First-principles data

DFT (LDA) predicts that ordered Hf$_{0.5}$Zr$_{0.5}$O$_{2}$ (Pc) (uniaxially strained by +2% along [010], zero transverse strain) has an elastic strain energy of 5.575 meV/atom and an axial stress under uniaxial loading (tensile positive) of 8.101 GPa. DFT-PBEsol gives 1T-RhTe$_{2}$ (P$\bar{3}$m1) (biaxial ε$_{∥}$ = +1.2%, (0001) plane) a DOS within ~0.2 eV of E$_{F}$ of 0.542 states/eV per atom, a ⟨v$_{F}$⟩ of 6.411 10⁵ m/s, an elastic strain energy of 2.898 meV/atom and an avg. in-plane stress (+ = tension) of 1.566 GPa. DFT-r2SCAN predicts that GeSi$_{5}$C$_{6}$ (P3m1) (fixed SnSi$_{5}$C$_{6}$ cell) has a mean NN distance of 1.930 Å and a mean bond length between the Ge site and its 4 nearest neighbours of 1.981 Å. DFT-PBEsol predicts that CoPt$_{2}$NiSi$_{4}$ (Pm) has a DOS within ~0.2 eV of E$_{F}$ of 0.253 states/eV per atom. DFT-r2SCAN predicts that Ge2ZrTiO6 (Pmm2) (remark: doubtful) has a harmonic mean of the directional hole effective masses of 0.721 m_e. DFT-PBE predicts that an atomically thin sheet of Ca$_{2}$FeO$_{3}$Cl (biaxial strain ε$_{∥}$ = -2%) has a work function φ of 4.8 eV. DFT-PBEsol predicts that Hg2SSe (Pmc21) (remark: doubtful) has an arithmetic mean of the Voigt and Reuss shear moduli of 13.99 GPa, an E$_{VRH}$ of 38.68 GPa, a Poisson's ratio ν$_{H}$ in the Hill approximation of 0.383, a longitudinal wave velocity of the polycrystalline aggregate of 3.072 km/s, a transverse wave speed c$_{T}$ in a polycrystalline solid of 1.339 km/s and an elastic Debye temperature θ$_{D}$ of 149.6 K. PET-OMAD-S (machine-learned potential) predicts that InSbSe$_{3}$ (R3m) has an average volume per atom of 24 Å3/atom. DFT-PBE gives HfNbO4 (P21/m, No. 11) a crystal density of 8.266 g/cm^3, a mean NN distance of 2.065 Å, a cell length a of 5.362 Å, a unit-cell parameter b of 3.339 Å, a unit cell dimension c of 7.851 Å and a β angle of the conventional unit cell of 106.5 °. DFT-PBEsol predicts that RePdAgIn (F-43m) has a DOS at E$_{F}$ of 0.629 states/eV per atom, a ⟨v$_{F}$⟩ of 4.043 10⁵ m/s, a spin polarisation near the Fermi level of -1.14 % and a largest local magnetic moment (spin contribution) of 1.560 μB. DFT-PBEsol predicts that BaScSiH (P3m1) (fixed BaAlSiH cell) (remark: without LO-TO splitting) has a maximum zone-center phonon frequency (no LO-TO splitting) of 1052 cm⁻¹. DFT-r2SCAN predicts that RbZnMnF6 (Imma) has a largest local magnetic moment (spin contribution) of 3.740 μB. DFT-PBEsol gives Ga4Al3Sb7 (R3m) an average volume per atom of 29 Å3/atom. Experiment gives unstrained SnS2 (P-3m1) a highest zone-centre phonon of 339 cm⁻¹ (single crystal, room-temperature far-infrared reflectivity). PBE+D3(BJ) predicts that 2H-SnS2 (P-3m1) (-1% uniaxial strain along [1-100]) (remark: without LO-TO splitting) has a maximum zone-center phonon frequency (no LO-TO splitting) of 338 cm⁻¹. DFT-PBE predicts that ordered Ga$_{0.875}$Al$_{0.125}$P$_{0.375}$As$_{0.625}$ (Pm) (biaxial ε$_{∥}$ = +2%, (001) plane) has a conduction-band effective mass of 0.06 m_e. When ZnSnAs2 (I-42d) at ambient pressure is measured, the volume is 25.04 Å³/atom (diffraction). DFT-PBEsol gives chalcopyrite ZnSnAs$_{2}$ (I$\bar{4}$2d) (at 1.5 GPa) an average volume per atom of 24 Å3/atom. When Li3PO4 (Pmn21) is measured, the formation enthalpy is -2096 kJ/mol, or -2.715 eV/atom (powder, 298.15 K, evaluated thermochemical data). DFT-r2SCAN predicts that beta-Li3PO4 (Pmn21) (remark: doubtful: it includes the strain energy of another functional's geometry) has a formation energy from the elements of -2.6 eV atom⁻¹. GFN1-xTB (tight binding) predicts that ordered Ga$_{0.6}$Al$_{0.4}$P$_{0.2}$As$_{0.8}$ (R3m) has an average volume per atom of 23 Å3/atom. DFT-PBEsol gives ScGaP$_{2}$O$_{8}$ (P$\bar{4}$) (biaxial ε$_{∥}$ = -1%, (001) plane) an average volume per atom of 17 Å3/atom. In the lab, unstrained SbI3 (R-3) shows a volume of 42.20 Å³/atom (diffraction). PBE+D3(BJ) predicts that rhombohedral SbI$_{3}$ (R$\bar{3}$) (biaxial ε$_{∥}$ = +1%, (0001) plane) has an average volume per atom of 41 Å3/atom. MACE-MPA-0 (machine-learned potential) gives CrRuAs2 (Pmc21) an average volume per atom of 15 Å3/atom. SCAN predicts that Mn$_{6}$AlBSb (P$\bar{6}$) (spins antiparallel between neighbouring (0001) planes) has a computed bandgap energy of 0.0 eV. DFT-PBEsol predicts that Sr$_{2}$ZrSnO$_{6}$ (P4/m) (biaxial ε$_{∥}$ = +1%, (001) plane) has a conduction-band effective mass of 0.44 m_e. DFT-PBE gives InYAl$_{2}$N$_{4}$ (Pmm2) a computed bandgap energy of 0.5 eV.